C6H16O14 (P-1), (001) plane strained biaxially by -0.5% / rVV10 / a-axis length 6.105 Å / unit-cell edge length b 6.909 Å / unit-cell parameter c 7.296 Å / ρ 1.968 g/cm³ / avg. NN distance r_NN 1.063 Å / distance from hydrogen to the closest atom in its first coordination shell 0.984 Å
manganese zinc gallium oxide (MnZnGa4O8) (F-43m), (111) plane strained biaxially by +2% / r2SCAN / a-axis length 8.476 Å / ρ 5.756 g/cm³ / avg. NN distance r_NN 2.006 Å / distance from zinc to the closest atom in its first coordination shell 1.986 Å / distance from zinc to the furthest atom in its first coordination sphere 2.021 Å / strain along the (111) plane normal -1.489 %
C6Cs2FeMnN6 (Fm-3m) / r2SCAN / a-axis length 10.49 Å / ρ 3.067 g/cm³ / avg. NN distance r_NN 1.598 Å
WAg intermetallic (Pm-3m), external pressure of 6 GPa / r2SCAN / a-axis length 3.170 Å / ρ 15.20 g/cm³ / avg. NN distance r_NN 2.746 Å / distance from tungsten to the closest atom in its first coordination shell 2.746 Å / distance from tungsten to the furthest atom in its first coordination sphere 2.746 Å / ΔV/V -2.553 %
Cu2S4SiSr (P-42c), external pressure of 1.5 GPa / HSE06 / a-axis length 5.432 Å / unit-cell parameter c 11.48 Å / ρ 3.639 g/cm³ / avg. NN distance r_NN 2.280 Å / distance from strontium to the closest atom in its first coordination shell 2.785 Å / distance from strontium to the furthest atom in its first coordination sphere 2.785 Å; vs expt.: Cu2S4SiSr (trigonal) at ambient pressure: density = 3.825 g/cm³ (from X-ray cell)
Y3PdIn5 intermetallic (P-62m) / r2SCAN / a-axis length 7.451 Å / unit-cell parameter c 4.495 Å / ρ 7.278 g/cm³ / avg. NN distance r_NN 2.920 Å / distance from yttrium to the closest atom in its first coordination shell 3.003 Å / distance from yttrium to the furthest atom in its first coordination sphere 3.487 Å
calcium gold arsenide (CaAuAs) (P-6m2), uniaxial [1-100] strain of -2.4% / r2SCAN / a-axis length 4.299 Å / unit-cell parameter c 4.163 Å / ρ 7.633 g/cm³ / avg. NN distance r_NN 2.735 Å / distance from gold to the closest atom in its first coordination shell 2.505 Å / distance from gold to the furthest atom in its first coordination sphere 2.508 Å
Li2SnTe3 (Cm), Imm2 order / HSE06 / a-axis length 7.852 Å / unit-cell edge length b 13.53 Å / unit-cell parameter c 4.449 Å / ρ 4.396 g/cm³ / avg. NN distance r_NN 2.732 Å
yttrium nickel selenide (Y5NiSe4) (I4/m), (001) plane strained biaxially by +2.4% / r2SCAN / a-axis length 9.295 Å / unit-cell parameter c 5.748 Å / ρ 5.478 g/cm³ / avg. NN distance r_NN 2.783 Å / distance from yttrium to the closest atom in its first coordination shell 2.679 Å / distance from yttrium to the furthest atom in its first coordination sphere 3.128 Å
2H-Se2W / r²SCAN+rVV10 / a-axis length 3.305 Å / unit-cell parameter c 13.17 Å / ρ 9.110 g/cm³ / avg. NN distance r_NN 2.534 Å / distance from tungsten to the closest atom in its first coordination shell 2.534 Å / distance from tungsten to the furthest atom in its first coordination sphere 2.534 Å; vs expt.: a = 3.3 Å, density = 9.2 g/cm³
Co2NiAl5 intermetallic (R-3m), external pressure of 1.5 GPa / PBEsol / a-axis length 2.695 Å / unit-cell parameter c 51.02 Å / ρ 4.834 g/cm³ / avg. NN distance r_NN 2.534 Å / distance from cobalt to the closest atom in its first coordination shell 2.430 Å / distance from cobalt to the furthest atom in its first coordination sphere 2.695 Å
nickel silicide (Ni2Si) (Pnma), (100) plane strained biaxially by -0.75% / r2SCAN / a-axis length 4.995 Å / unit-cell edge length b 3.667 Å / unit-cell parameter c 6.953 Å / ρ 7.588 g/cm³ / avg. NN distance r_NN 2.286 Å / distance from silicon to the closest atom in its first coordination shell 2.271 Å; vs expt.: Ni2Si (orthorhombic Co2Si-type, Pnma): a = 7.061, b = 4.992, c = 3.741 Å (300 K, Pbnm setting, powder x-ray diffraction, on the paper's own axes); unstrained Ni2Si (Pnma): density = 7.4 g/cm³ (300 K)
Ge2Si3Sn (I-4m2) / r2SCAN / a-axis length 4.015 Å / unit-cell parameter c 17.18 Å / ρ 4.175 g/cm³ / avg. NN distance r_NN 2.437 Å
CrB-type BV (Cmcm), uniaxial [010] strain of -4.5% / r2SCAN / a-axis length 3.067 Å / unit-cell edge length b 7.651 Å / unit-cell parameter c 2.968 Å / ρ 5.888 g/cm³ / avg. NN distance r_NN 1.996 Å / distance from vanadium to the closest atom in its first coordination shell 2.212 Å; vs expt.: BV (Cmcm): a = 3.062, b = 8.05, c = 2.973 Å (295 K, diffraction, on the paper's own axes); unstrained BV (orthorhombic, Cmcm): density = 5.6 g/cm³ (theoretical density)
ZrNbGa intermetallic (I4/mmm), uniaxial [110] strain of +3% / r2SCAN / a-axis length 3.907 Å / unit-cell parameter c 15.12 Å / ρ 7.309 g/cm³ / avg. NN distance r_NN 2.767 Å / distance from niobium to the closest atom in its first coordination shell 2.717 Å / distance from niobium to the furthest atom in its first coordination sphere 2.821 Å
SnGeO4 (Cmmm), +2.4% biaxial strain in the (100) plane / r2SCAN / a-axis length 6.367 Å / unit-cell edge length b 6.708 Å / unit-cell parameter c 3.124 Å / ρ 6.356 g/cm³ / avg. NN distance r_NN 1.936 Å / distance from germanium to the closest atom in its first coordination shell 1.867 Å
hexagonal GaMn3 / r2SCAN / a-axis length 5.472 Å / unit-cell parameter c 4.438 Å / ρ 6.767 g/cm³ / avg. NN distance r_NN 2.709 Å / minimum nearest-neighbour distance for Ga 2.714 Å; vs expt.: a = 5.401 Å (powder, X-ray diffraction); GaMn3 (tetragonal, I4/mmm): density = 7184 kg/m³, or 7.184 g/cm³ (300 K, from X-ray cell)
AsC2Hf4S (P-6m2) / r2SCAN / a-axis length 3.401 Å / unit-cell parameter c 12.19 Å / ρ 11.49 g/cm³ / avg. NN distance r_NN 2.399 Å
Sc8Ge4P (R-3m), at 5 GPa / PBEsol / a-axis length 6.792 Å / unit-cell parameter c 19.47 Å / ρ 4.362 g/cm³ / avg. NN distance r_NN 2.576 Å / average distance from the P site to its 6 nearest neighbors 2.467 Å
VW2Si6 (Immm), +1.6% uniaxial strain along [100] / r2SCAN / a-axis length 3.240 Å / unit-cell edge length b 7.775 Å / unit-cell parameter c 9.469 Å / ρ 8.176 g/cm³ / avg. NN distance r_NN 2.563 Å / distance from vanadium to the closest atom in its first coordination shell 2.568 Å
wolframite InO4Ta (P2/c), (001) plane strained biaxially by -1% / HSE06 / a-axis length 4.791 Å / unit-cell edge length b 5.746 Å / unit-cell parameter c 5.214 Å / ρ 8.326 g/cm³ / avg. NN distance r_NN 1.958 Å / distance from oxygen to the closest atom in its first coordination shell 1.885 Å; vs expt.: InO4Ta (wolframite, P2/c): a = 4.826, b = 5.775, c = 5.155 Å (powder XRD, on the paper's own axes)
C6H14N4O6 (P21/c), (100) plane strained biaxially by +1.5% / HSE06+D3 / a-axis length 4.931 Å / unit-cell edge length b 10.56 Å / unit-cell parameter c 10.32 Å / ρ 1.518 g/cm³ / avg. NN distance r_NN 1.102 Å / distance from carbon to the closest atom in its first coordination shell 1.086 Å; vs expt.: C6H14N4O6 (P21/c): a = 5.108, b = 10.539, c = 10.223 Å (200 K, X-ray diffraction, on the paper's own axes)
CCrN2Ti2 (Fmm2), external pressure of 12 GPa / r2SCAN / a-axis length 4.179 Å / unit-cell edge length b 4.180 Å / unit-cell parameter c 12.48 Å / ρ 5.717 g/cm³ / avg. NN distance r_NN 2.054 Å / distance from titanium to the closest atom in its first coordination shell 2.052 Å
ordered Hf0.5Ti0.5Au (C2/m), uniaxial [100] strain of +1.2% / r2SCAN / a-axis length 9.478 Å / unit-cell edge length b 6.217 Å / unit-cell parameter c 6.831 Å / ρ 14.14 g/cm³ / avg. NN distance r_NN 2.852 Å / distance from hafnium to the closest atom in its first coordination shell 2.868 Å